{"compound": "C", "space_group": "Fd-3m", "method": "PBE+D2", "volume per atom [Å^3/atom]": 6, "expt.": "volume = 5.67 Å³/atom (323 K, diffraction)"}
{"compound": "CsCl-type CaTl", "method": "DFT-PBEsol", "remark": "without LO-TO splitting", "top zone-centre optical mode [cm⁻¹]": 135}
{"compound": "rock salt ZrC", "space_group": "Fm3̄m", "system": "(001)-plane biaxial strain: +2.25%, cell clamped out of plane", "method": "DFT-r2SCAN", "mean density of states in a window of roughly ±0.2 eV centred on EF [states/eV per atom]": 0.134, "isotropically averaged Drude plasma energy [eV]": 3.176, "bare in-plane plasma frequency ωp,ab [eV]": 3.184, "free-carrier plasma energy in the c direction [eV]": 3.159, "⟨ρλ⟩ (orientational average) [10⁻¹⁶ Ω m²]": 33.23, "in-plane ρ0 × λ (⊥ c) [10⁻¹⁶ Ω m²]": 32.82}
{"compound": "B2 AuZn", "space_group": "Pm-3m", "method": "PET-OMat-S (machine-learned potential)", "remark": "without LO-TO splitting", "top zone-centre optical mode [cm⁻¹]": 129}
{"compound": "IrSn2", "space_group": "Fm-3m", "method": "SCAN", "mean density of states in a window of roughly ±0.2 eV centred on EF [states/eV per atom]": 0.380}
{"compound": "rhombohedral Sb", "space_group": "R3̄m", "method": "r2SCAN+D3(BJ)", "volume per atom [Å^3/atom]": 30, "expt.": "volume = 30.20 Å³/atom (diffraction)"}
{"compound": "hexagonal GaN", "system": "biaxially strained by -0.75% in the (0001) plane", "method": "DFT-PBEsol", "polycrystalline shear modulus in the Voigt-Reuss-Hill approximation [GPa]": 107.4, "VRH-averaged elastic modulus E [GPa]": 273.2, "elastic constant C11 [GPa]": 358.1, "elastic constant C12 [GPa]": 141.5, "elastic constant C13 [GPa]": 99.33, "expt.": "unstrained GaN (P63mc): shear modulus = 118 GPa, C13 = 106 GPa (single crystal, 300 K); unstrained GaN (wurtzite, P63mc): Young's modulus = 287 GPa, C11 = 377 GPa (single crystal, 300 K, ultrasound resonance), C12 = 145 GPa"}
{"compound": "cubic BAs", "space_group": "F4̄3m", "method": "GLLB-SC", "hole effective mass mh* harmonically averaged over directions [m0]": 0.232}
{"compound": "cristobalite-type BAsO₄", "method": "DFT-PBEsol", "volume per atom [Å^3/atom]": 12, "expt.": "volume = 11.26 Å³/atom (diffraction)"}
{"compound": "IrF₃", "space_group": "R3̄c", "method": "DFT-PBEsol", "elastic constant C13 [GPa]": 57.38, "elastic constant C33 [GPa]": 97.70, "elastic constant C44 [GPa]": 54.55, "Hill-averaged Poisson ratio": 0.303, "isotropic aggregate VP [km/s]": 3.477, "polycrystalline transverse sound velocity [km/s]": 1.849}
{"compound": "B4 ZnO", "system": "biaxially strained by -1% in the (0001) plane", "method": "DFT-PBEsol", "B0 [GPa]": 153, "expt.": "unstrained ZnO (P63mc): bulk modulus = 144 GPa"}
{"compound": "ordered Ga₀.₅Al₀.₅P₀.₅Sb₀.₅", "space_group": "Pmm2", "system": "uniaxial strain ε = -2.4% along [010]", "method": "PBEsol on HSE06 bands with spin–orbit coupling", "electron mobility averaged over all directions at 300 K [cm² V⁻¹ s⁻¹]": 1556, "electron mobility μe in the loading direction at T = 300 K [cm² V⁻¹ s⁻¹]": 1032, "μn (⊥ stress, avg., 300 K) [cm² V⁻¹ s⁻¹]": 1818, "μh (300 K, directional average) [cm² V⁻¹ s⁻¹]": 720.1, "hole mobility parallel to the applied stress at 300 K [cm² V⁻¹ s⁻¹]": 1375}